{"formula": "RbBe4Sb3", "sg": "R-3m, No. 166", "xc": "DFT (r2SCAN)", "cell volume per atom [Å³ per atom]": 23}
{"formula": "schreibersite (Fe3P)", "xc": "DFT (r2SCAN)", "cell volume per atom [Å³ per atom]": 11}
{"formula": "Pa3BiN", "sg": "Pm-3m, No. 221", "xc": "DFT (r2SCAN)", "cell volume per atom [Å³ per atom]": 22}
{"formula": "Hg2InTaO6", "sg": "P21/c", "xc": "hybrid DFT (HSE06)", "cell volume per atom [Å³ per atom]": 13}
{"formula": "Ra5O(O2)F6", "sg": "Cm", "xc": "r²SCAN+rVV10", "cell volume per atom [Å³ per atom]": 21}
{"formula": "LiInSn2", "sg": "P43212", "xc": "DFT (r2SCAN)", "cell volume per atom [Å³ per atom]": 25}
{"formula": "CsCd3AuTe4", "sg": "C222, No. 21", "xc": "r²SCAN+rVV10", "cell volume per atom [Å³ per atom]": 35}
{"formula": "Yb2NiGe", "sg": "Amm2, No. 38", "xc": "DFT (PBE)", "cell volume per atom [Å³ per atom]": 22}
{"formula": "Pb2ZnF6", "sg": "P21/c", "xc": "DFT (r2SCAN)", "cell volume per atom [Å³ per atom]": 14}
{"formula": "K2RuH6", "sg": "Fm-3m, No. 225", "xc": "DFT (r2SCAN)", "cell volume per atom [Å³ per atom]": 16}
{"formula": "NaBeP", "sg": "Pnma, No. 62", "xc": "r²SCAN+rVV10", "cell volume per atom [Å³ per atom]": 15}
{"formula": "NaMnF4", "sg": "P21/c", "experiment": "volume = 12.78 Å³/atom (diffraction)", "xc": "r²SCAN+U", "cell volume per atom [Å³ per atom]": 13}
{"formula": "LuAuAl", "sg": "P-6m2, No. 187", "case": "without spin polarization", "xc": "DFT (r2SCAN)", "cell volume per atom [Å³ per atom]": 20}
{"formula": "CaAgSn2Te4", "sg": "P4/mmm, No. 123", "xc": "r²SCAN+rVV10", "cell volume per atom [Å³ per atom]": 30}
{"formula": "CaMnO3", "sg": "Pnma", "xc": "DFT (PBE)", "cell volume per atom [Å³ per atom]": 10}
{"formula": "CoAlB", "sg": "Cmcm, No. 63", "xc": "DFT (r2SCAN)", "cell volume per atom [Å³ per atom]": 10}
{"formula": "GeSb2O6", "sg": "P312, No. 149", "xc": "r²SCAN+rVV10", "cell volume per atom [Å³ per atom]": 12}
{"formula": "Cs2Na3InTe4", "sg": "C222, No. 21", "xc": "DFT (PBE)", "cell volume per atom [Å³ per atom]": 41}
{"formula": "CsAu2As", "sg": "I41/amd, No. 141", "xc": "DFT (r2SCAN)", "cell volume per atom [Å³ per atom]": 35}
{"formula": "BaPd2S4", "sg": "P21/m, No. 11", "xc": "r²SCAN+rVV10", "cell volume per atom [Å³ per atom]": 22}
{"formula": "KCdInAs2", "sg": "I-4m2, No. 119", "xc": "r²SCAN+rVV10", "cell volume per atom [Å³ per atom]": 27}
{"formula": "NaSnP", "sg": "P63mc", "xc": "hybrid DFT (HSE06)", "cell volume per atom [Å³ per atom]": 26}
{"formula": "CuMnF4", "sg": "P21/c", "xc": "DFT (r2SCAN)", "cell volume per atom [Å³ per atom]": 11}
{"formula": "BaCo2O4", "sg": "Cmc21, No. 36", "xc": "r²SCAN+U", "cell volume per atom [Å³ per atom]": 15}